First-principles data

According to LDA, rhombohedral La4Te3 (space group R-3m, no. 166) has a theoretical band gap of 0.0 eV.
At the optPBE-vdW level, BaAg2IrF8 (space group P2/m) (remark: doubtful: it includes the strain energy of another functional's geometry) shows a formation energy per atom of -2.1 eV per atom.
At the SCAN0 level, K2BaSnI6 (space group R3) shows a theoretical Eg^dir of 4.516 eV.
According to PBEsol+DMFT, orthorhombic Al4Ru2CoCu (space group Amm2, no. 38) has a largest persistent d-electron local moment in the paramagnet of 0.213 Bohr magnetons, a maximum short-time (τ = 0) d-shell moment of 1.352 Bohr magnetons and a mass enhancement m*/m of 1.292.
According to LDA, orthorhombic V5Ge (space group Cmmm, no. 65) has a near-Fermi-level density of states (DOS, window half-width ≈ 0.2 eV) of 0.978 states/eV per atom.
At the r2SCAN level, rhombohedral GaAl4N2P3 (space group R3m, no. 160) (-0.8% biaxial strain in the (10-10) plane) shows an energy difference ΔE with respect to the unstrained lattice of 1.557 meV per atom and an average in-plane stress (tensile positive) of -1.869 GPa.
At the TM level, cubic Cr4AgHgSe8 (space group F-43m, no. 216) (spins parallel) shows a volume of 22 A^3/atom.
At the r2SCAN level, tetragonal Ca3In2O6 (space group I4/mmm, no. 139) (on the lattice of Sr3In2O6) shows an absorption edge at α = 10 μm⁻¹ of 3.893 eV, an optical reflectivity at a wavelength of 589 nm of 13.16 %, a real refractive index (589 nm) of 2.138, a k at 589 nm of 0.003, a real refractive index (193 nm) of 2.150 and a k at 193 nm of 1.058.
At the evGW0@r²SCAN level, cubic KCdF3 shows a theoretical band gap of 6.8 eV.
At the HSE06 level, orthorhombic B6NP5 (space group Pmm2, no. 25) shows a theoretical band gap of 1.7 eV.
According to EAM (force field), tetragonal MgPdAu6 (space group I4/mmm, no. 139) (-0.8% biaxial strain in the (001) plane) has a volume of 17 A^3/atom.
At the HSE06 level, rhombohedral Mn2NiMoO6 (space group R3, no. 146) (at 2 GPa) (remark: doubtful) shows a theoretical band gap of 0.0 eV.
According to rVV10, monoclinic C4H2N2Te4 (space group P21/c, no. 14) (at 4.5 GPa) has a mass density of 5.020 g/cc, an average nearest-neighbor distance ⟨dNN⟩ of 1.502 angstrom and an avg. 1NN shell distance (Te site) of 2.104 angstrom.
At the PBEsol level, tetragonal Sc2ZrPd (space group P4/mmm, no. 123) (+1% biaxial strain in the (001) plane, other dimensions held) shows a near-Fermi-level density of states (DOS, window half-width ≈ 0.2 eV) of 1.113 states/eV per atom, an average band velocity magnitude at EF of 3.017 10⁵ m/s, an energy difference ΔE with respect to the unstrained lattice of 2.580 meV per atom and an average in-plane stress (tensile positive) of 2.117 GPa.
Experiment gives ScNi2 (Fd-3m) at ambient pressure a = 6.906 Å (diffraction). At the r2SCAN level, ScNi2 (space group Fd-3m) (at 5 GPa) shows a cell length a of 6.786 angstrom, a mass density of 6.902 g/cc, an average nearest-neighbor distance ⟨dNN⟩ of 2.537 angstrom, a shortest Ni–neighbor distance in the first coordination shell of 2.399 angstrom, a longest Ni–X distance (X = first-shell neighbor) of 2.399 angstrom and a relative volume variation of -2.996 %.
At the HSE06 level, monoclinic AuGe4P2 (space group C2/m, no. 12) shows a theoretical band gap of 0.0 eV.
At the r2SCAN level, orthorhombic Cu2ZnGeTe4 (space group Aem2, no. 39) shows a volume of 27 A^3/atom.
According to HSE06, orthorhombic BaZr4O9 (space group Pmmn, no. 59) has a theoretical Eg^dir of 6.091 eV.
According to PBEsol, tetragonal HfZrIr2Co2Tl2 (space group P-4m2, no. 115) (remark: without LO-TO splitting) has a highest Γ-point phonon frequency of 200 cm-1.
At the HSE06 level, hexagonal NaNbS2 (space group P-6m2, no. 187) (-2% biaxial strain in the (0001) plane) shows an εzz (z normal to the (0001) plane) of 0.923 %.
According to r2SCAN, monoclinic Sn7C (space group Pm, no. 6) has a near-Fermi-level density of states (DOS, window half-width ≈ 0.2 eV) of 0.208 states/eV per atom.
According to r2SCAN, trigonal RuCoNi (space group P3m1, no. 156) has a formation energy per atom of 0.1 eV per atom.
At the LDA level, rhombohedral Ti3Nb3Pb2 (space group R32, no. 155) shows a magnetic moment per atom of 0.0 μB/atom.
According to PBEsol, orthorhombic SrMoO3 (space group Imma, no. 74) (-1.6% biaxial strain in the (001) plane) has a near-Fermi-level density of states (DOS, window half-width ≈ 0.4 eV) of 0.369 states/eV per atom, an energy difference ΔE with respect to the unstrained lattice of 5.713 meV per atom and an average in-plane stress (tensile positive) of -4.724 GPa.